First-principles data

r²SCAN+rVV10 run on Sr2CrNbO6 (C2/m), O-site F (5-fold site), 1 out of 18 (remark: not the ground state; doubtful: it includes the strain energy of another functional's geometry) finished: substitution energy E_sub = 0.42 eV
DFT-PBEsol run on IrRhZn4Si2, (11-20)-cut slab, t ≈ 8 Å, outermost Ir atoms replaced with Pt finished: N(E) within ~0.2 eV of E_F = 0.203 states/eV per atom
DFT-PBEsol run on ordered Ge0.0625Si0.9375 (Pmm2), neutral Si self-interstitial, Si-rich limit, 32-atom supercell (remark: doubtful) finished: ΔE_f = 3.17 eV
SOGGA run on In4SbTe3 (I4/mmm), (100) surface, 9.2 Å film (remark: doubtful) finished: N(E) within ~0.2 eV of E_F = 0.407 states/eV per atom
rMS-RPBEl run on ordered Ga1.5Al0.5NAs (Pm) finished: N(E) within ~0.4 eV of E_F = 0.116 states/eV per atom
DFT-PBEsol run on Pd2Si (P31m) finished: lattice parameter a = 6.456 angstrom, c = 3.458 angstrom
SCAN+rVV10 run on TeSe2, nanosheet finished: VBM depth below vacuum = 5.87 eV
r²SCAN+SOC run on Ge2Si5C5 (P3m1), neutral Si self-interstitial, relative to the pure elements, supercell of 48 atoms (remark: doubtful: it includes the strain energy of another functional's geometry) finished: ΔE_f = 2.09 eV
hybrid DFT (HSE06) run on (100)-oriented CaPd2GeSi surface (I4mm), d_slab = 4.2 Å finished: computed band gap = 0.00 eV
DFT (r2SCAN) run on ordered AlAs0.8Sb0.2 (Imm2) finished: lattice parameter a = 4.084 angstrom, cell parameter along the b axis = 20.44 angstrom, c = 5.770 angstrom
r²SCAN+rVV10 run on PbZrO3 (Imma), neutral O self-interstitial, 30-atom simulation cell finished: net μ_spin per cell = 2 μ_B, maximum local spin moment = 1.059 μ_B
hybrid DFT (HSE06) run on chalcopyrite MgSiN2 (I-42d) finished: computed band gap = 4.76 eV; vs experiment: MgSiN2 (wurtzite-type superstructure, orthorhombic, Pna21): band gap 5.6 eV (powder, X-ray absorption and emission spectroscopy)
hybrid DFT (HSE06) run on TiPtAuCu (I-4m2), neutral Au vacancy, 32-atom cell finished: N(E) within ~0.4 eV of E_F = 0.348 states/eV per atom
optB88-vdW run on SrAuF4 (I4/mcm), neutral Sr vacancy, 24-atom simulation cell finished: N(E) within ~0.4 eV of E_F = 0.454 states/eV per atom
DFT (r2SCAN) run on (100)-oriented IrRhCo2 surface (I-4m2), d_slab = 3.6 Å finished: E_vac − E_F = 4.76 eV
DFT (r2SCAN) run on ordered Ba2Sn0.75Ge0.25P2 (P1) finished: atomic volume = 31.6 Å3/atom
DFT (r2SCAN) run on CdSiP2 (I-42d) finished: single-crystal elastic constant C44 = 57.89 GPa, polycrystalline Poisson's ratio ν (Hill average) = 0.281, longitudinal sound speed in the polycrystalline material = 5.945 km/s, polycrystalline shear wave velocity = 3.281 km/s, θ_D from the mean sound velocity = 393.0 K; vs experiment: Debye temperature 282 K (chalcopyrite)
DFT (r2SCAN) run on Rh21NiPt2 (Immm) finished: N(E) within ~0.4 eV of E_F = 1.359 states/eV per atom, spin polarisation in the vicinity of the Fermi level = 0.56 %, maximum local spin moment = 1.055 μ_B, excess enthalpy over a mechanical mixture of Fm-3m Rh7Pt and Fm-3m Rh7Ni = 2.208 meV/atom
DFT (LDA) run on DyAgTe2 (P-421m) finished: N(E) within ~0.2 eV of E_F = 1.315 states/eV per atom, spin polarisation in the vicinity of the Fermi level = -99.97 %, maximum local spin moment = 4.974 μ_B
DFT-PBEsol run on Ti2As (Pnma) finished: atomic volume = 15.5 Å3/atom
MS0 run on Hf2NbMoC4 (R3m), (11-20) surface, 8.0 Å film finished: E_vac − E_F = 3.59 eV
DFT (r2SCAN) run on Ra2LuMoO6 (Fm-3m), (110) surface, 5.9 Å film finished: N(E) within ~0.2 eV of E_F = 0.536 states/eV per atom
SCAN+rVV10 run on Ru2PtAl3 (P4/mmm) (remark: doubtful: it includes the strain energy of another functional's geometry) finished: formation energy per atom = -1.05 eV/atom
hybrid DFT (HSE06) run on LuAlNb2O8 (P1), Nb-site Ta (6-fold site), 1 out of 6 finished: computed largest energy gap near the Fermi level = 4.910 eV, computed energy of the lowest unoccupied state relative to the highest occupied state = 4.910 eV